Crystal; Space group; observed; Theory; Result
ordered Na₀.₅Li₀.₅HgSb; P4̄m2, #115; -; r²SCAN; E_f -0.30 eV/atom
Mg₂WRe₂O₁₂; C2/c, #15; -; HSE06; theoretical direct band gap 4.55 eV
LiLuO₂; I4₁/amd, #141; -; r2SCAN, of the electrons alone; "n 1.910; n_max − n_min 0.016"
BaAg₂CuSe₃; P2₁/m, #11; -; r²SCAN; "ρ 6.65 g/cc; signed distance to the hull of all other phases (positive above) 92 meV per atom; cohesion energy 3.46 eV/atom; electronic DOS g(EF) 0.10 per eV per atom"
NiAs-type RhBi; -; volume 20.55 Å³/atom (diffraction); r²SCAN; V/N 21.0 Å³ per atom
NbS₂ICl; Cm, #8; -; r2SCAN+rVV10; "hole effective mass in the heaviest direction 6.00 m_0; vertical energy spacing from the valence band edge to the next band below 0.73 eV; smallest splitting between the lowest and next conduction bands near the conduction band minimum 0.51 eV; minimum splitting between the top two valence bands near the VBM 0.49 eV; hole effective mass averaged in the layer plane 1.58 m_0"
Cu₂BeSiSe₄; I4̄, #82; -; r²SCAN; "Debye sound velocity 3.04 km/s; fastest elastic wave speed in any crystal direction 5.34 km/s; min. single-crystal sound speed (all directions) 2.20 km/s; polycrystalline acoustic impedance 25.4 MRayl; minimum lattice thermal conductivity at 300 K (Cahill model) 0.74 W/(m·K)"
Tb3InN; Pm-3m; -; phonons alone in PBEsol, at 300 K; electronic mean free path ℓ at T = 300 K 10.3 nm
NaCaHF₂; R3̄m, #166; -; HSE06; theoretical direct band gap 5.56 eV
Lu2SbO2; I4/mmm; -; r2SCAN+rVV10; "smallest principal plasma frequency ħω_p 0.36 eV; total solar absorptance of a smooth, flat surface 45 %; plasmonic FOM (−Re ε/Im ε) at 633 nm 0.28; reflectivity R(λ = 633 nm) 65 %; visible light transmission (VLT) at 10 nm film thickness 96 %; absolute reflectance anisotropy between polarizations at 633 nm 66 points"
IrCuBe2; P4/mmm; -; r²SCAN; E_f -0.42 eV/atom
SrHgTeS; Cmc2₁, #36; -; vdW-DF-cx; "ρ 6.47 g/cc; signed distance to the hull of all other phases (positive above) 105 meV per atom"